DFT results

When an Al_Ge center in Ge1 Mg1 P2 [Pna2_1, #33] (site fraction 1/8) is calculated with PBE, the substitution energy is -0.12 eV.
When In4AlPAs4 [R3m] is calculated with PET-MAD-S 1.6 (machine-learned potential), the bulk modulus is 60 GPa.
When Cr1 W1 [Pm-3m, #221] is calculated with PET-OMat-S (machine-learned potential), the energy of mixing from Cr and W in the Im-3m structure is 26.86 meV/atom.
When an ultrathin sheet of C1 I1 Y1 is calculated with r2SCAN, the density of states within about 0.4 eV of the Fermi level is 0.239 states/eV per atom.
We ran PBE on a neutral As vacancy (next to 4 Ga) in Ga2AlAs3 [I-4m2] (under +1% of biaxial strain in the (001) plane, 30-atom cell) and found that its mean outward shift of the defect site's first shell of neighbours is -0.101 Å and its largest shift of a host atom is 0.530 Å.
When Hf2Ti2C3N [R-3m] is calculated with LDA, the density of states within about 0.4 eV of the Fermi level is 0.228 states/eV per atom.
When a Pb_Bi center in Bi1 K3 O3 [P2_13, #198] (site fraction 1/4) is calculated with mBJ, the net spin moment of the cell is 1 μB and the largest spin moment on one atom is 0.256 μB.
We ran PBEsol on a v_Zn[0] center (site 1 of 3) in Cd1 O6 Zn5 [R3, #146] (periodic cell with 24 atoms) (remark: doubtful: the moment doesn't fit the electron count, so bands are partly filled on this k-mesh) and found that its net spin moment of the cell is 1.2 μB and its largest spin moment on one atom is 0.266 μB.
We ran PBEsol on a (1 1 1)-oriented surface of vacancy-ordered double perovskite Cs2ZrI6 (6.7 Å thick film) and found that its mean distance to the nearest neighbour is 3.076 Å, its distance between the film's outermost nuclei is 3.326 Å and its shortest distance between two atoms is 2.851 Å.
When a (1 0 0)-oriented surface of Cs1 In1 Se3 [P2_1/c, #14] (8.0 Å thick film) is calculated with r2SCAN+rVV10, the ionization energy is 4.93 eV.
When a (11-20)-oriented surface of Al2 C1 O1 [P-6m2, #187] (8.6 Å thick film) is calculated with LDA, the calculated band gap is 2.32 eV.
When ordered In0.5Ga0.5S0.5Se0.5 [P-6m2, #187] is calculated with PET-OMat-S+D3(BJ) (machine-learned potential), the volume is 25.3 Å³/atom.
When Cu3 In1 O2 [R-3m, #166] is calculated with PBEsol, the volume is 15.4 Å³/atom.
We ran LDA on Cu1 H2 [P4_2/mnm, #136] and found that its density of states within about 0.2 eV of the Fermi level is 0.160 states/eV per atom.
We ran LDA on a neutral Sb-on-Ga antisite (site 1 of 2) in InGa2Al2Sb5 [Cm] (30-atom cell, from the pure elements) (remark: doubtful: it includes the strain energy of another functional's geometry) and found that its formation energy is 1.59 eV.
When a sheet of In2SeS [P3m1] (2 layers) is calculated with HSE06@PBE, the electron affinity is 4.30 eV.
We ran PBEsol on the (100) surface of HgSO4 [Pmn21] (16.4 Å film) and found that its mean distance to the nearest neighbour is 1.612 Å, its distance between the film's outermost nuclei is 15.43 Å and its shortest distance between two atoms is 1.476 Å.
When a Ga_Al[0] center in Al1 Ga2 N3 [Cmc2_1, #36] (relative to the pure elements, supercell of 24 atoms) is calculated with PET-OMAD-S (machine-learned potential), the formation energy is 1.78 eV.
We ran PBE on a (10-10)-oriented surface of Se1 Sn3 Te2 [P-3m1, #164] (11.3 Å thick film) (remark: doubtful: it includes the strain energy of another functional's geometry) and found that its surface energy is 0.28 J/m2.
When the (010) surface of C54 TiGe2 [Fddd] (10.8 Å film) is calculated with WC, the calculated band gap is 0.00 eV. In the lab, bulk TiGe2 (Fddd) shows a band gap of 0 eV (metallic, no gap).
When the (11-20) surface of WMoC [P3m1] (6.1 Å film) is calculated with PBEsol, the density of states within about 0.2 eV of the Fermi level is 0.828 states/eV per atom.
When a (0001)-oriented surface of dhcp Co (6.0 Å thick film) is calculated with WC, the density of states within about 0.2 eV of the Fermi level is 1.165 states/eV per atom, the spin polarisation near the Fermi level is -72.95 % and the largest spin moment on one atom is 1.709 μB.
We ran LAK on a P_S center in a sheet of In1 S1 (25% P substitution) (remark: doubtful) and found that its ionization energy is 6.17 eV.
We ran PBEsol on In3GaAs4 [P3m1] (remark: doubtful: the cell and its end members may not have kept one structure) and found that its energy of mixing from InAs and GaAs in the P63mc structure is 21.60 meV/atom.
We ran PBE+D3(BJ) on ordered Ga0.25Al0.75As0.75Sb0.25 [Cm, #8] (remark: doubtful: it includes the strain energy of another functional's geometry) and found that its formation energy is -0.32 eV/atom.
We ran PBEsol on Au2O3 [Fdd2] and found that its lattice constant a is 10.57 Å, its lattice constant b is 12.93 Å, its lattice constant c is 3.923 Å, its density is 10.95 g/cm³, its mean distance to the nearest neighbour is 2.002 Å and its shortest distance between two atoms is 1.982 Å. Experiment gives it a = 10.52, b = 12.827, c = 3.838 Å (diffraction, on the paper's own axes) and a density of 10.61 g/cm³.
We ran PBEsol on an Al_Si center in Sb2 Si1 Zn1 [R3m, #160] (site fraction 1/13) and found that its lattice constant a is 4.263 Å, its lattice constant c is 20.83 Å, its mean distance from the doped site to its 4 nearest neighbours is 2.705 Å and its change in volume per atom is 0.192 %.
When the (001) surface of Mo [Im-3m] (6.3 Å film) is calculated with r2SCAN+rVV10, the density of states within about 0.2 eV of the Fermi level is 1.302 states/eV per atom.
We ran PBEsol on a v_Ba[0] center in Ag1 Ba1 Bi1 [P6_3/mmc, #194] (relative to the pure elements, supercell of 24 atoms) and found that its formation energy is 3.90 eV.
When ordered Nb0.5Ta0.5TiSi2 [Pmmm, #47] is calculated with optB88-vdW, the density of states within about 0.4 eV of the Fermi level is 0.509 states/eV per atom.
We ran vdW-DF-cx on the (110) surface of RuCoSi2 [P4/mmm] (4.1 Å film) (remark: doubtful: it includes the strain energy of another functional's geometry) and found that its surface energy is 1.92 J/m2.
We ran PBE on a slab model of the (0001) surface of Ag (approx. thickness 7 Å, Cu instead of the outermost Ag) and found that its mean distance to the nearest neighbour is 2.710 Å, its height between the outermost atoms is 4.248 Å and its distance from a replaced site to the nearest atom of the rest of the film is 2.710 Å.